Calculated properties

Within PET-OMat-S+D3(BJ) (machine-learned potential), triclinic ZnIn$_3$AsTe$_4$ (P1, #1) (remark: without LO-TO splitting) is found to have a highest-frequency Γ mode without LO–TO splitting of 221 cm-1.
Within PET-MAD-S 1.6 (machine-learned potential), rhombohedral KMg$_4$Bi$_3$ (R-3m, #166) (remark: without LO-TO splitting) is found to have a highest-frequency Γ mode without LO–TO splitting of 289 cm-1.
Within r²SCAN+D4+SOC, rhombohedral Hg$_2$SeTe (R3m, #160) is found to have a calculated E$_g$ of 0.00 eV.
AgSc2AsSe2 (I-4m2) was studied in LDA, where its calculated minimum vertical band gap equals 1.343 eV.
Within HISS, cubic Be$_3$ZnSe$_4$ (P-43m, #215) is found to have a calculated E$_g$ of 3.93 eV.
Within PET-MAD-S 1.6 (machine-learned potential), In2AlNAs2 (P3m1) is found to have a stiffness matrix element C44 of 28.47 GPa, a Poisson's ratio (Hill) of 0.303, an empirically estimated Vickers hardness of 5.181 GPa, a polycrystalline longitudinal elastic wave velocity v$_l$ of 4.769 km s⁻¹, a speed of sound (shear waves, polycrystal) of 2.534 km s⁻¹ and a Debye temperature from elastic wave velocities of 301.9 K.
Within r²SCAN+rVV10, tetragonal Ta$_2$Si (I4/mcm, #140) (biaxially strained by +1.2% in the (110) plane) is found to have a DOS near E$_F$ (about ±0.2 eV) of 0.504 states/eV per atom.
monoclinic Ga$_3$AlNSbAs$_2$ (Pm, #6) was studied in SOGGA11, where its cell volume per atom equals 20.5 Å3/atom.
orthorhombic V$_3$Ru (Immm, #71) was studied in HSE06 (remark: without LO-TO splitting), where its highest-frequency Γ mode without LO–TO splitting equals 341 cm-1.
Experiment gives Sb2Te3 (R-3m) a density of 6.44 g/cm³ (298 K). Within rVV10, triclinic Sb$_2$Te$_3$ (P-1, #2) is found to have a mass density of 5.564 g/cm^3, an average nearest-neighbor distance ⟨d$_{NN}$⟩ of 2.879 Å, a length of lattice vector a of 7.039 Å, a unit-cell edge length b of 9.547 Å, a cell parameter along the c axis of 11.80 Å and a ⟨d$_{NN}$⟩ (Te site, 2-fold coordination) of 2.888 Å.
Be4TeO3 (P-43m) was studied in r²SCAN, where its cell volume per atom equals 10.4 Å3/atom.
When TaPd2 (Immm) is measured, the volume is 15.36 Å³/atom (diffraction). Within vdW-DF-cx, orthorhombic TaPd$_2$ (Immm, #71) is found to have a cell volume per atom of 15.3 Å3/atom.
AuBiO2 (C2/m) was studied in r²SCAN+D4 (remark: doubtful), where its hole effective mass m$_h$* harmonically averaged over directions equals 1.481 mₑ.
V6PtCd (Pm-3) was studied in MACE-MPA-0 (machine-learned potential), where its shear modulus (VRH average) equals 50.59 GPa, its VRH Young's modulus equals 136.8 GPa, its stiffness matrix element C11 equals 229.6 GPa, its stiffness matrix element C12 equals 116.8 GPa, its stiffness matrix element C44 equals 47.04 GPa and its Poisson's ratio (Hill) equals 0.352.
Within r²SCAN, orthorhombic Au$_2$Sn (Cmc2$_1$, #36) is found to have a formation enthalpy of -0.03 eV atom⁻¹.
Within LDA, tetragonal B$_4$AsBi$_3$ (I-42m, #121) is found to have an effective mass of electrons of 0.30 mₑ.